DFT results

| Compound | Space group | observed | Functional | Remark | Highest-frequency Γ mode without LO–TO splitting [cm^-1] |
|---|---|---|---|---|---|
| BaPa2O6 | P4/mmm, No. 123 | - | r2SCAN | without LO-TO splitting | 730 |
| cubic perovskite caesium lead iodide | - | - | r2SCAN+rVV10 | without LO-TO splitting | 85 |
| Li6MgMoO6F2 | Fm-3m, No. 225 | - | r2SCAN | without LO-TO splitting | 782 |
| SrHgF4 | I41/amd | - | r2SCAN+rVV10 | without LO-TO splitting | 365 |
| Tl2SiF6 | Fm-3m | highest zone-centre phonon 690 cm⁻¹ (powder, ATR infrared spectroscopy) | r2SCAN+rVV10 | without LO-TO splitting | 715 |
| Na3ZnO(PO4) | Pna21, No. 33 | - | r2SCAN | without LO-TO splitting | 1084 |
| calcite LuBO3 | R-3c | - | r2SCAN+rVV10 | without LO-TO splitting | 1251 |
| LiAlSiO4 | Pc | - | r2SCAN | without LO-TO splitting | 1023 |
| potassium scandium pyrophosphate (KScP2O7) | P312, No. 149 | - | r2SCAN | without LO-TO splitting | 1099 |
| RhTeCl | P63/mmc, No. 194 | RhTeCl (C2/m): highest zone-centre phonon 252 cm⁻¹ (powder, film, 295 K, far-infrared transmission) | r2SCAN+rVV10 | without LO-TO splitting | 270 |
| (C2H8N)2(Br2)Br2 | C2/m, No. 12 | - | r2SCAN+rVV10 | without LO-TO splitting | 3155 |
| Bi2AcO4Cl | P4/mmm, No. 123 | - | r2SCAN+rVV10 | without LO-TO splitting | 510 |